Computed values

crystal & symmetry & case & theory & remark & result & measured \\
\hline
CsRbSnI$_6$ & #216 & - & PBE+D3(BJ) & - & K$_0$ 13 GPa & - \\
Zn2Ni3O5 & R-3m & spins alternating (11-20) planes & PBEsol+U & - & net magnetic moment μ 0.00 Bohr magnetons per atom & - \\
alpha-quartz SiO$_2$ & #154 & - & AM05 & doubtful: it includes the strain energy of another functional's geometry & relative total energy (P43212 phase taken as zero) -17.47 meV per atom & - \\
anatase HfO2 & I41/amd & - & DFT-PBE & - & theoretical lowest direct bandgap 4.606 eV & HfO2 (phase not stated): smallest direct gap = 5.9 eV \\
Zr5CrN6 & Pmmm & - & revPBE & - & theoretical electronic band gap 0.00 eV & - \\
Ga$_3$InO$_6$ & #8 & P = 5 GPa & SevenNet-l3i5 (machine-learned potential) & - & atomic volume 11.5 Å^3/atom & - \\
CoCu & #187 & under biaxial strain of -2.4% in the (11$\bar{2}$0) plane, other dimensions fixed & DFT-PBEsol & doubtful & E$_{strained}$ − E$_{unstrained}$ 18.07 meV per atom & - \\
TaNb5C2N4 & C2/m & -0.8% biaxial strain in the (010) plane & PET-OMAD-S (machine-learned potential) & - & E$_{strained}$ − E$_{unstrained}$ 2.063 meV per atom; ⟨σ$_∥$⟩ (tension positive) -3.968 GPa & - \\
ZrPtS$_4$ & #10 & shear strain of +2.25% between the [010] and [001] directions & PBE+D3(BJ) & - & theoretical lowest direct bandgap 0.830 eV & - \\
Al$_2$PAs & #115 & - & r2SCAN+D3(BJ) & - & theoretical lowest direct bandgap 1.806 eV & - \\
GeSi$_2$N$_4$ & #11 & +1.6% (001) biaxial strain & PET-MAD-S 1.6 (machine-learned potential) & - & atomic volume 11.2 Å^3/atom & - \\
B1 LaAs & - & - & PET-OMAD-S (machine-learned potential) & without LO-TO splitting & highest Γ-point phonon frequency 110 cm⁻¹ & - \\
LiFeF4 & I41/amd & at 7.5 GPa & r2SCANh & not the ground state & maximum site-projected spin moment 4.349 Bohr magnetons & - \\
GaSe & #194 & - & DFT (LDA) & - & atomic volume 23.7 Å^3/atom & GaSe (P-6m2): volume = 24.14 Å³/atom (diffraction) \\
IrPd$_2$NiGe$_2$ & #115 & uniaxial strain ∥ [100]: +1.2% & DFT-PBEsol & - & N(E) within ~0.2 eV of E$_F$ 0.377 states/eV per atom; E$_{strained}$ − E$_{unstrained}$ 0.585 meV per atom; uniaxial stress σ (positive in tension) 1.194 GPa & - \\
Ge$_2$ZrHfO$_6$ & #38 & lattice fixed to that of Ge$_2$ZrTiO$_6$ & DFT-PBE & - & orientationally averaged effective hole mass (harmonic average) 0.819 mₑ & - \\
cubic LuH$_2$ & - & -0.75% (110) biaxial strain & PET-OMAD-S (machine-learned potential) & - & minimum optical phonon frequency ω$_{min}$ at the Γ point (imaginary modes negative) 1005 cm⁻¹ & - \\
Pt2Bi & P4/nmm & - & DFT-PBEsol & - & N(E) within ~0.2 eV of E$_F$ 0.511 states/eV per atom & - \\
Sr$_2$Mn$_3$O$_5$ & #12 & - & PBE+U & - & formation enthalpy -2.35 eV per atom & - \\
GeSi$_5$ & #156 & - & DFT (LDA) & - & elastic tensor component C$_{33}$ 196.1 GPa; elastic tensor component C$_{44}$ 58.43 GPa; isotropic Poisson ratio (VRH) 0.219; estimated Vickers hardness (empirical correlation) 9.729 GPa; longitudinal wave velocity of the polycrystalline aggregate 7.773 km/s; speed of sound (shear waves, polycrystal) 4.663 km/s & - \\
cubic RbPbBr$_3$ & #221 & - & PBE+D3(BJ) & without LO-TO splitting & highest Γ-point phonon frequency 108 cm⁻¹ & - \\
MgSnN$_2$ & #122 & - & DFT-PBEsol & doubtful & total (electronic + ionic) dielectric constant 10.5 & - \\
Co$_4$GeSi$_3$ & #146 & -0.75% (0001) biaxial strain & PET-OMAD-S (machine-learned potential) & - & E$_{strained}$ − E$_{unstrained}$ 1.479 meV per atom; ⟨σ$_∥$⟩ (tension positive) -2.968 GPa & - \\
PbZn$_2$PSb & #99 & - & DFT-r2SCAN & - & atomic volume 25.5 Å^3/atom & - \\
SiC & Pmm2 & - & DFT-PBEsol & - & cell length a 2.794 Å; b-axis lattice constant 9.999 Å; unit cell dimension c 4.517 Å; ρ$_{calc}$ 3.166 g/cm3; average nearest-neighbor distance ⟨d$_{NN}$⟩ 1.778 Å; distance from silicon to the closest atom in its first coordination shell 1.828 Å & SiC (phase not stated): density = 3.21 g/cm³ (pore-free) \\
15R-ZnS & #160 & - & SevenNet-l3i5 (machine-learned potential) & - & relative total energy (P63mc phase taken as zero) 1.79 meV per atom & - \\
Al$_2$B$_2$N$_3$As & #156 & - & PBE+D3(BJ) & - & formation enthalpy -0.66 eV per atom & - \\
ZrNbZn$_2$ & #38 & - & DFT-r2SCAN & - & N(E) within ~0.2 eV of E$_F$ 0.940 states/eV per atom; average band velocity magnitude at E$_F$ 3.190 10⁵ m/s & - \\
YGa$_2$Al$_3$N$_6$ & #156 & - & DFT-PBEsol & - & orientationally averaged effective hole mass (harmonic average) 0.978 mₑ & - \\
Sn3Ge5S3Se5 & - & sheet & r2SCAN+rVV10 & - & orientationally averaged effective hole mass (harmonic average) 0.343 mₑ & - \\
thenardite (Na$_2$SO$_4$) & #70 & - & DFT-PBEsol & doubtful & orientationally averaged effective hole mass (harmonic average) 4.359 mₑ & - \\
Au$_6$BSi$_2$ & #189 & - & PET-OMat-S (machine-learned potential) & - & formation enthalpy 0.23 eV per atom & - \\